Computed values

Compound  Symmetry  Case  Functional  Remark  Result  observed
STGS (Sr₃Ga₃TaSi₂O₁₄)  P321  -  r2SCAN+D3  -  static dielectric constant κ 13.7  static permittivity = 17.9 (Ca3Ga2Ge4O14 type, single crystal, along c)
half-Heusler titanium nickel tin  -  -  PBE0  -  Debye characteristic temperature 421 K  Debye temperature = 417 K (calorimetric, low-temperature specific heat)
KEuPSe4  P21/m  -  revPBE  -  a 7.087 Å; unit-cell edge length b 7.120 Å; c-axis lattice parameter 9.548 Å; unit-cell angle β 107.30 °  a = 6.847, b = 6.952, c = 9.044 Å (crystal structure refinement, on the paper's own axes)
corundum (alumina)  -  -  revTPSS  -  G_iso 155 GPa; polycrystalline Young's modulus E 383 GPa; orientation-averaged Poisson's ratio 0.237; elastic modulus C11 470 GPa; elastic modulus C12 156 GPa; elastic modulus C13 116 GPa  shear modulus = 160 GPa (ceramic, density 3.9 g/cm3), Young's modulus = 380 GPa (α), Poisson's ratio = 0.26 (FP alumina fiber), C11 = 497 GPa (trigonal, single crystal, 298 K, adiabatic), C12 = 163 GPa (corundum, single crystal, adiabatic), C13 = 112.2 GPa (trigonal, single crystal, 300 K)
indium(III) chloride (InCl₃)  C2/m  -  MS2  -  heat of formation -1.19 eV atom⁻¹  formation enthalpy = -128.4 kcal/mol (298 K)
orthoferrite SmFeO₃  Pnma  -  PBE+U  -  a 5.691 Å; unit-cell edge length b 7.785 Å; c-axis lattice parameter 5.422 Å  a = 5.592, b = 7.708, c = 5.399 Å (296 K, diffraction, on the paper's own axes)
L12 LaPd3  Pm-3m  -  MS2  -  a 4.160 Å  a = 4.233 Å (ordered Cu3Au type)
hexaindium heptasulfide (In₆S₇)  P2₁/m  -  r2SCANh  -  computed direct gap Eg^dir 0.92 eV  band gap = 0.93 eV (optical band-edge spectroscopy)
cubic rubidium borohydride  F4̄3m  -  PBE+D3  -  a 6.885 Å  -
GdNi  Cmcm  -  LDA  -  spin magnetic moment μS on the gadolinium atom 6.93 μB; spin magnetic moment μS on the nickel atom 0.02 μB  ordered moment = 0.11 μB (orthorhombic CrB type, for Ni, 25 K, Ni L2)
LuPd3  Pm-3m  -  rVV10  -  average volume per atom 17.4 Å³ per atom  volume = 16.35 Å³/atom (diffraction)
RbCuZrSe₃  Cmcm  -  PBE+D3  -  heat of formation -1.13 eV atom⁻¹  -
zirconia (ZrO₂)  P4₂/nmc  -  r2SCAN0  -  static dielectric constant κ 42.4  static permittivity = 26 (tetragonal, ceramic, 298 K, at 100 kHz)
Cs2ZnGe3S8  P21/c  on the r2SCAN+rVV10 structure  PBE0  it relaxed far from the starting structure  computed electronic band gap 3.92 eV  Cs2ZnGe3S8 (phase not stated): band gap = 3.32 eV
calcium silicon nitride (CaSiN₂)  Pbca  -  rev-vdW-DF2  -  computed direct gap Eg^dir 3.50 eV  optical gap = 4.16 eV (orthorhombic, approximate value, diffuse reflection spectrum)
tantalum trichloride (TaCl₃)  C2/m  -  HSEsol  -  heat of formation -1.37 eV atom⁻¹  TaCl3 (cubic): formation enthalpy = -552.3 kJ/mol (298 K)
GaCl3  C2/m  -  PBE  -  a 12.916 Å; unit-cell edge length b 7.708 Å; c-axis lattice parameter 7.612 Å; unit-cell angle β 127.39 °  -
CsTmCdTe₃  Cmcm  geometry optimized at the r²SCAN+rVV10 level  B3LYP  4f levels left out  computed electronic band gap 2.65 eV  band gap = 2.01 eV (orthorhombic)
rock salt sodium fluoride  Fm3̄m  -  PBEsol  -  a 4.628 Å  a = 4.629 Å (rock salt)
NiPS3  C2/m  -  RPBE  it relaxed far from the starting structure  computed electronic band gap 0.93 eV  band gap = 1.6 eV
TlAgSe₂  P3̄1m  -  RPBE  -  computed electronic band gap 0.00 eV  TlAgSe2 (phase not stated): band gap = 0.7 eV
Na3VB6O13  P212121  -  PBEsol  -  heat of formation -2.43 eV atom⁻¹  -
yellow-phase cesium tin iodide  -  -  PBE  -  heat of formation -0.97 eV atom⁻¹  -
gamma-indium monoselenide  -  -  vdW-DF2  -  a 4.253 Å; c-axis lattice parameter 25.885 Å  a = 4.005, c = 24.96 Å (rhombohedral, X-ray diffraction)